Computed values

At the DFT-LDA level, CoGaSn in No. 46 (remark: doubtful: it includes the strain energy of another functional's geometry) shows an energy of mixing from CoSn2 and CoGa2 in the I4/mcm structure of 51.51 meV/atom.
At the PBEsol+DMFT level, a neutral Te vacancy (next to 2 Ti and 1 Zr) in ZrTiTe4 in P2/m (24-atom cell) shows a largest lasting moment of a d shell in the paramagnet of 0.342 μB and a largest instantaneous moment of a d shell of 1.587 μB.
According to HSE06 hybrid DFT, the (10$\bar{1}$0) surface of Sr$_{2}$LaAg$_{6}$ in No. 191 (7.1 Å thick layer) (remark: doubtful: it includes the strain energy of another functional's geometry) has a surface energy of 0.69 J/m².
According to mBEEF, a sheet of PtS2 has an electron affinity of 4.64 eV.
According to r2SCAN meta-GGA, the (100) surface of BaAu3Si in I4mm (9.3 Å film) has a mean distance to the nearest neighbour of 2.628 Å, a distance between the film's outermost nuclei of 7.518 Å and a shortest distance between two atoms of 2.414 Å.
According to DFT (PBEsol), the (100) surface of URu2Si2 in I4/mmm (8.2 Å film) (remark: not the ground state) has a mean distance to the nearest neighbour of 2.469 Å, a distance between the film's outermost nuclei of 6.324 Å and a shortest distance between two atoms of 2.308 Å.
At the r2SCAN meta-GGA level, chlorine incorporated on the fluorine sublattice (ClF) in Na$_{2}$SnF$_{6}$ in No. 162 (1-in-36 replacement) (remark: doubtful: the cell isn't fully relaxed) shows a theoretical widest gap near the Fermi level of 4.903 eV and a theoretical gap between filled and empty levels of 4.903 eV.
According to DFT (PBEsol), the (110) surface of TmVO$_{4}$ in No. 141 (5.0 Å thick layer) has a net magnetic moment of 0.33 μB per atom.
According to SevenNet-l3i5 (machine-learned potential), Sc$_{2}$Zr$_{3}$Zn$_{2}$ in No. 160 has a formation energy of -0.13 eV per atom.
According to DFT (PBEsol), copper incorporated on the palladium sublattice (CuPd) in MgPd$_{3}$Au$_{3}$ in No. 176 (1-in-12 replacement) has a substitution energy of 0.35 eV.
According to r2SCAN meta-GGA, Hf$_{3}$ScZn$_{2}$Al$_{6}$ in No. 160 has a formation energy of -0.49 eV per atom.
At the DFT-LDA level, Mg2Cd2Zn2Se5S in C2 shows a formation energy of -0.82 eV per atom.
According to BEEF-vdW, LaAu$_{3}$ in No. 194 has a density of states within about 0.4 eV of the Fermi level of 0.374 states/eV per atom.
According to SG4, K2NiF4-type Ca$_{2}$SiO$_{4}$ has a volume of 10.6 Å³ per atom. Experimentally, Ca2SiO4 (P21/c) has a volume of 12.36 Å³/atom (diffraction).
According to vdW-DF-C09, a neutral missing molybdenum atom (VMo) in MoNi$_{3}$ in No. 194 (supercell size: 24 atoms) has a density of states within about 0.4 eV of the Fermi level of 0.871 states/eV per atom.
According to HSE06 hybrid DFT, a neutral missing hafnium atom (VHf) in SnHf$_{2}$MoS$_{8}$ in No. 12 (supercell size: 24 atoms) has a density of states within about 0.4 eV of the Fermi level of 0.081 states/eV per atom.
According to HSE12s, antimony incorporated on the nickel sublattice (SbNi) in L12 Ni$_{3}$Ge in No. 221 (1-in-24 replacement) (remark: doubtful: the average over energy may be far from the value at the Fermi level itself, and can even change the other way) has a density of states within about 0.4 eV of the Fermi level of 0.383 states/eV per atom.
At the PET-OMat-S (machine-learned potential) level, neutral interstitial hafnium ($\mathrm{Hf_{i}}$) in Hf$_{2}$TaS$_{5}$Te in No. 156 (36-atom supercell, referenced to the pure elements) (remark: doubtful: it includes the strain energy of another functional's geometry) shows a formation energy of -1.25 eV.
According to MACE-MPA-0 (machine-learned potential), Eu$_{2}$Rh$_{2}$Al$_{8}$Si$_{3}$Ge in No. 107 has a formation energy of -0.59 eV per atom.
According to r2SCAN meta-GGA, a neutral missing vanadium atom ($\mathrm{Va_{V}}$) (next to 4 Ta and 4 V) in TaV$_{2}$Ru in No. 216 (supercell size: 32 atoms) has a density of states within about 0.4 eV of the Fermi level of 0.772 states/eV per atom.
At the r2SCAN meta-GGA level, the (010) surface of FeAs$_{4}$ in No. 12 (11.2 Å thick layer) shows an electron affinity of 4.81 eV.
According to r2SCAN meta-GGA, Sc$_{4}$Ni$_{5}$Zn in No. 123 has a lattice constant a of 3.123 Å and a lattice constant c of 15.15 Å.
At the optPBE-vdW level, Cu substituting for Fe in ScFeSi in P4/nmm (1 in 8) shows a density of states within about 0.4 eV of the Fermi level of 0.799 states/eV per atom.
According to DFT (PBEsol), the (110) surface of In$_{2}$Sn in No. 12 (8.4 Å thick layer) has a mean distance to the nearest neighbour of 3.057 Å, a distance between the film's outermost nuclei of 6.585 Å and a shortest distance between two atoms of 3.041 Å.
According to r2SCAN meta-GGA, PdNiSn$_{4}$ in No. 14 has a shortest distance between two atoms of 2.555 Å.
At the HSE06 hybrid DFT level, indium incorporated on the strontium sublattice (InSr) (5-fold site) in Sr$_{3}$Sn$_{2}$O$_{7}$ in No. 63 (1-in-6 replacement) (remark: doubtful) shows a net spin moment of the cell of 0.000 μB and a largest spin moment on one atom of 0.000 μB.
At the r2SCAN+SOC level, the (110) surface of Ca$_{2}$YZn$_{3}$ in No. 123 (10.1 Å thick layer) (remark: doubtful: it includes the strain energy of another functional's geometry) shows a surface energy of 0.85 J/m².
According to r2SCAN meta-GGA, the (010) surface of Y$_{3}$RhNi in No. 11 (11.8 Å thick layer) has a mean distance to the nearest neighbour of 2.673 Å, a distance between the film's outermost nuclei of 10.74 Å and a shortest distance between two atoms of 2.269 Å.
At the r2SCAN meta-GGA level, the (100) surface of Ti$_{3}$C in No. 71 (9.1 Å thick layer) shows a surface energy of 2.67 J/m².
At the DFT (PBEsol) level, a neutral Te interstitial in Sc2Te3 in C2/m (30-atom cell, Te-rich) shows a formation energy of 1.58 eV.
At the vdW-DF3-opt2 level, the (10$\bar{1}$0) surface of La$_{3}$Rh$_{2}$NiSn$_{3}$ in No. 189 (19.4 Å thick layer) (remark: doubtful: it includes the strain energy of another functional's geometry) shows a surface energy of 1.27 J/m².
At the DFT (PBEsol) level, sodium incorporated on the hafnium sublattice (NaHf) (8-fold site) in Hf$_{5}$Si$_{3}$ in No. 162 (1-in-30 replacement) shows a density of states within about 0.4 eV of the Fermi level of 0.504 states/eV per atom.